Benchmark for 1T-LiTiSe2 (P-3m1)

Lattice constant c: lab: 6.45 Å (powder X-ray diffraction); 6.48 Å | calculated: DFT (PBEsol) 6.439 Å
Lattice constant a: lab: 3.64 Å (powder X-ray diffraction); 3.644 Å | calculated: DFT (PBEsol) 3.559 Å